| Formula | Space group | System | Method | Remark | Result | measured |
|---|---|---|---|---|---|---|
| NiPtO<sub>4</sub> | P2/m, #10 | - | vdW-DF-C09 | - | calculated band gap 0.31 eV | - |
| FeGeOS | P212121 | (010) surface, 7.2 Å film | LDA | doubtful: it includes the strain energy of another functional's geometry | surface energy 0.81 J/m2 | - |
| Cs3H2F | I4/mmm | (110) surface, 6.1 Å film | HSE06 | - | surface energy 0.09 J/m2 | - |
| Ag<sub>2</sub>SeO<sub>3</sub> | P2<sub>1</sub>/c, #14 | antimony substituting for selenium (SbSe), 1/8 substitution | HSE06 | - | lattice constant a 4.864 Å; lattice constant b 10.59 Å; lattice constant c 7.217 Å; mean distance from the doped site to its 3 nearest neighbours 1.970 Å; change in volume per atom -0.202 % | - |
| dolerophanite (Cu<sub>2</sub>SO<sub>5</sub>) | - | - | AK13 | - | largest spin moment on one atom 0.685 μB | ordered moment 0.86 μB (monoclinic dolerophanite, for Cu, 1.5 K, neutron powder diffraction) |
| Sc2Zn3Si | Fmmm | - | HSE06 | - | density of states within about 0.4 eV of the Fermi level 0.439 states/eV per atom | - |
| V<sub>2</sub>GaC MAX phase | - | manganese substituting for gallium (Mn<sub>Ga</sub>), 1/8 substitution | PBEsol | - | density of states within about 0.4 eV of the Fermi level 0.567 states/eV per atom; spin polarisation near the Fermi level -1.54 %; net spin moment of the cell 2.096 μB; largest spin moment on one atom 2.827 μB | - |
| MgCd3HgSeTe4 | P1 | - | r2SCAN | - | density 5.701 g/cm³; mean distance to the nearest neighbour 2.726 Å; lattice constant a 6.452 Å; lattice constant b 7.896 Å; lattice constant c 7.899 Å; mean distance from Cd to its 4 nearest neighbours 2.798 Å | - |